DFT results

Au2Cu2InSn in I4mm, No. 107 by HISS (remark: without LO-TO splitting) → top optical phonon 175 cm⁻¹
AgAlSe2O8 in C2/m by DFT-r2SCAN → energy of formation -1.19 eV per atom
Mo5Nb3 in P4mm, No. 99 by HSEsol+SOC (remark: doubtful) → density of states within about 0.2 eV of the Fermi level 0.429 states/eV per atom
GaInIr2 in P4/mmm, No. 123 by MACE-MPA-0 (machine-learned potential) → bulk modulus 209 GPa
Ba2CdWO6 in I4/m, at 4 GPa by DFT-HSE06 → change in volume -2.818 %
Co4ScZn in F-43m, No. 216 by DFT (LDA) → net moment 0.67 μB per atom
AlHI in Immm, No. 71, same cell size and shape as InHI by DFT-HSE06 → theoretical band gap 1.90 eV
MgRh2W in P4/mmm, No. 123 by DFT-HSE06 (remark: without LO-TO splitting) → top optical phonon 292 cm⁻¹
GeTi3 in Cmcm, No. 63 by mBEEF → volume 15.9 Å³ per atom
Br6CdLi2Sn in R3, No. 146, (10-10) plane strained biaxially by +1.5% by DFT-PBEsol → lowest optical phonon at the zone centre (negative if imaginary) 49.51 cm⁻¹
As2B2Ga2PSb in P2, No. 3 by DFT-PBEsol → shear modulus (Hill average) 58.95 GPa, Young's modulus (Hill average) 145.7 GPa, Poisson's ratio (Hill average) 0.236, Vickers hardness (empirical estimate) 8.901 GPa, longitudinal speed of sound in a polycrystal 5.696 km/s, transverse speed of sound in a polycrystal 3.349 km/s
nickel(II) telluride in Cmcm, No. 63, same cell size and shape as PtTe by HISS+SOC → density of states within about 0.2 eV of the Fermi level 0.486 states/eV per atom, mean Fermi velocity 5.694 10⁵ m/s
AuCuIn4Sc6 in I4/mmm, No. 139, (001) plane strained biaxially by +3% by DFT-PBEsol → density of states within about 0.4 eV of the Fermi level 0.799 states/eV per atom, energy relative to the unstrained cell 6.156 meV/atom, mean in-plane stress, positive in tension 1.456 GPa
BaF6V in R-3m, No. 166 by WC → largest spin moment on one atom 0.937 μB
1T-platinum(IV) sulfide in P-3m1, No. 164 by HSE06+D3 → lattice constant a 3.533 Å, lattice constant c 5.133 Å, density 7.755 g/cm³, mean distance to the nearest neighbour 2.371 Å, shortest distance from S to its first shell of neighbours 2.371 Å, longest distance from S to its first shell of neighbours 2.371 Å [experimental value: a = 3.537 Å (CdI2 type), density = 7.85 g/cm³ (hexagonal, 298 K)]
H6Li2O6Pt in P-3, No. 147 by r2SCAN+D3(BJ) → energy of formation -1.26 eV per atom
GeO3Sn in R-3c, No. 167 by G0W0+BSE → refractive index at 589 nm with excitons 2.856
BaNiPF in P4/nmm, -0.8% biaxial strain in the (001) plane by PBEsol+DMFT → largest lasting moment of a d shell in the paramagnet 0.036 μB, largest instantaneous moment of a d shell 0.917 μB, mass enhancement of the quasiparticles 1.115
nitrogen in P63/mmc, No. 194, pressure: 1 GPa by rev-vdW-DF2 → theoretical band gap 6.44 eV [experimental value: N2 (Pa-3): optical gap = 8.5 eV (film, 6 K, VUV absorption)]
TiMnCoGe in F-43m by DFT-PBEsol → longitudinal speed of sound in a polycrystal 6.842 km/s, transverse speed of sound in a polycrystal 3.833 km/s, elastic Debye temperature 557.4 K
CuBO2 in C2/m by optB86b-vdW → theoretical band gap 1.98 eV
Al6Pt4RhRu in I4/mmm, No. 139 by HSE12 → volume 13.9 Å³ per atom
Al3Ni4Zn in P4/mmm, No. 123 by DFT-HSE06 → density of states within about 0.2 eV of the Fermi level 0.301 states/eV per atom
CuO2Rh in P63/mmc, No. 194 by PET-MAD-S 1.6 (machine-learned potential) → volume 11.7 Å³ per atom [experimental value: CuO2Rh (R-3m): volume = 11.71 Å³/atom (diffraction)]
ruthenium metal in Cmcm, No. 63 by optB86b-vdW → volume 13.5 Å³ per atom [experimental value: Ru (P63/mmc): volume = 13.57 Å³/atom (diffraction)]
BiInO4 in Cmcm, No. 63 by WC → energy of formation -0.88 eV per atom
ClISn in Pnma, No. 62 by evGW0@PBEsol → theoretical band gap 3.50 eV
Cd2SnTe2Se2 in P2, at 6 GPa by DFT-PBEsol → lowest optical phonon at the zone centre (negative if imaginary) 28.90 cm⁻¹
BaMgIn3 in I-4m2 by DFT-PBEsol → density of states within about 0.2 eV of the Fermi level 0.326 states/eV per atom, Drude plasma energy (mean over directions) 3.850 eV, Drude plasma energy (in the basal plane) 4.244 eV, Drude plasma energy (along c) 2.905 eV, resistivity times mean free path, ρλ (mean over directions) 23.62 10⁻¹⁶ Ω m², resistivity times mean free path, ρλ (in the basal plane) 20.10 10⁻¹⁶ Ω m²
BaAg2Br8 in I422, +1% uniaxial strain along [110] by DFT-PBEsol → mean transverse strain -0.289 %
CN2Nb2Ti in I4mm, No. 107 by DFT-r2SCAN → energy of formation -1.24 eV per atom
SSe2TeZn4 in Cm, No. 8 by evGW0@r2SCAN → theoretical band gap 2.24 eV